Computed values

VZrSe$_2$Te$_2$ [P2/m, no. 10] (same cell size and shape as ZrHfSe$_2$Te$_2$) was studied in r2SCAN+rVV10, where its wavenumber of the lowest-lying optical phonon at the Brillouin zone centre (negative if imaginary) equals 73.91 cm⁻¹. PtTl$_2$Br$_2$Cl$_4$ [I4/mmm, no. 139] was studied in HSE06, where its calculated band-gap energy equals 2.24 eV. Zr$_2$Pd [I4/mcm, no. 140] was studied in HSE12s, where its average volume per atom equals 20.1 Å3/atom. Experiment gives Zr2Pd (I4/mmm) a volume of 19.87 Å³/atom (diffraction). trigonal elemental selenium (at 2 GPa) was studied in rev-vdW-DF2 (remark: doubtful: two programs disagree under rev-vdW-DF2), where its calculated band-gap energy equals 0.24 eV. In the lab, Se (P3121) at ambient pressure shows a band gap of 1.8 eV (0 K). Within r²SCAN, LaNiCuGa [R3m] (+3% uniaxial strain along [1-100], other dimensions held) is found to have a calculated band-gap energy of 0.00 eV. Zn$_3$Co$_6$Si$_2$Ge [Cmmm, no. 65] (-1% isotropic strain within the (001) plane) was studied in r²SCAN, where its N(E) within ~0.4 eV of E$_F$ equals 0.515 states/eV per atom, its total energy per atom referenced to zero strain equals 0.654 meV per atom and its half-trace of the in-plane stress tensor (compression negative) equals -0.862 GPa. ordered CdS$_{0.2}$Te$_{0.8}$ [R3m, no. 160] was studied in HSE03+SOC, where its calculated lowest direct bandgap equals 0.663 eV. Within PBEsol, carborundum [Imm2, no. 44] (-0.8% isotropic strain within the (100) plane) is found to have a wavenumber of the lowest-lying optical phonon at the Brillouin zone centre (negative if imaginary) of 238.3 cm⁻¹, an average κ$_L$ at room temperature of 214.2 W/(m·K) and a mean phonon thermal conductivity κ$_{ph}$ at room temperature, excluding phonon-isotope scattering of 232.0 W/(m·K). In the lab, SiC (6H, P63mc) shows a thermal conductivity of 4.9 W/(cm K) (293 K, doping 1e17 cm-3). Within PBEsol, AuK$_2$H$_5$ [I4mm, no. 107] is found to have a harmonic average of the effective mass of holes over crystal directions of 2.022 m_0, a VRH shear modulus G of 8.16 GPa, a Hill-averaged Young's modulus of 20.74 GPa, a second-order elastic constant C$_{11}$ of 24.52 GPa and a second-order elastic constant C$_{12}$ of 10.19 GPa. ordered Hg$_{0.25}$Cd$_{0.75}$Te [Amm2, no. 38] was studied in LDA+SOC, where its wavenumber of the lowest-lying optical phonon at the Brillouin zone centre (negative if imaginary) equals 23.35 cm⁻¹. ordered GeS$_{1.5}$Se$_{0.5}$ [Pm, no. 6] (-2% isotropic strain within the (100) plane) was studied in r2SCAN+rVV10, where its wavenumber of the lowest-lying optical phonon at the Brillouin zone centre (negative if imaginary) equals 104.2 cm⁻¹. Within PET-OMat-S+D3(BJ) (machine-learned potential), ordered Hf$_{0.5}$Ti$_{0.5}$O$_2$ [I4$_1$md, no. 109] (uniaxial strain ε = +3.6% along [001]) is found to have a total energy per atom referenced to zero strain of 16.53 meV per atom and a uniaxial tensile stress (negative in compression) of 12.46 GPa. Within PET-OMat-S (machine-learned potential), Fe$_3$VTa$_2$ [R$\bar{3}$m, no. 166] is found to have a VRH shear modulus G of 77.54 GPa, a Hill-averaged Young's modulus of 203.8 GPa, a second-order elastic constant C$_{11}$ of 314.5 GPa, a second-order elastic constant C$_{12}$ of 137.2 GPa, a second-order elastic constant C$_{13}$ of 118.6 GPa and a second-order elastic constant C$_{33}$ of 275.0 GPa. Within PBEsol, ordered Cd$_{0.8}$Mg$_{0.2}$S$_{0.8}$Se$_{0.2}$ [R3m, no. 160] (under biaxial strain of +2.4% in the (11$\bar{2}$0) plane, other dimensions fixed) is found to have a wavenumber of the lowest-lying optical phonon at the Brillouin zone centre (negative if imaginary) of 30.36 cm⁻¹. Within HSE06, Ba$_4$AsSe$_2$F [P2/m, no. 10] (remark: without LO-TO splitting) is found to have an ω$_{max}$(Γ) of 159 cm⁻¹. Zr$_2$P$_2$S [I4/mmm, no. 139] was studied in rSCAN, where its calculated band-gap energy equals 0.00 eV.